phonons alone in PBEsol, at 300 K gives La2AsTe (space group R-3m) an electron mean free path at 300 K of 9.1 nm. r2SCAN predicts that Yb3AlC (space group Pm-3m) has an average volume per atom of 22.7 Å³/atom. PBE gives TiMo (space group Cmmm) a mass density of 7.48 g/cm^3, an energy relative to the most stable decomposition products of 13 meV atom⁻¹, a cohesive energy (E_coh) of 5.87 eV atom⁻¹ and an electronic DOS g(E_F) of 1.20 per eV per atom. PBE predicts that RbSnCO3F (space group P3m1) has a mass density of 3.75 g/cm^3, an energy relative to the most stable decomposition products of -1 meV atom⁻¹ and a cohesive energy (E_coh) of 4.95 eV atom⁻¹. r2SCAN, from the Fermi surface predicts that LaB5C (space group P4mm) has a ⟨ħω_p⟩ of 6.30 eV. r2SCAN predicts that SrPtSi (strontium platinum silicide) (space group F-43m) has an average volume per atom of 24.1 Å³/atom. optB86b-vdW predicts that WSBr4 (space group I4) has a computed lowest direct bandgap of 1.32 eV. r2SCAN gives iron tetraphosphide (space group C2/c) (remark: without LO-TO splitting) a highest-frequency Γ mode without LO–TO splitting of 573 cm⁻¹. PBEsol, harmonic gives SrHgBiH (space group P3m1) (element: Sr) a lowest zone-centre optic phonon frequency in PBEsol (negative values denote imaginary modes) of 85 cm⁻¹, a PBEsol maximum zone-center phonon frequency without the nonanalytic term of 1168 cm⁻¹, a lowest cell-doubling zone-boundary phonon frequency from PBEsol (imaginary frequencies given as negative) of -11 cm⁻¹, a most negative imaginary-mode wavenumber calculated with the PBEsol functional (0 if none) of -11 cm⁻¹ and a maximum lattice vibrational frequency at the PBEsol level of 1233 cm⁻¹. r2SCAN+rVV10 gives Na2TiO3 (space group C2/c) a magnetic moment per atom of 0.00 μB per atom. HSE06 gives aluminum monosulfide (space group P-3m1) a computed lowest direct bandgap of 3.09 eV. HSE06 predicts that matlockite lead fluorochloride has a computed lowest direct bandgap of 4.57 eV. As measured, it has an optical gap of 4.59 eV (single crystal, transmission edge).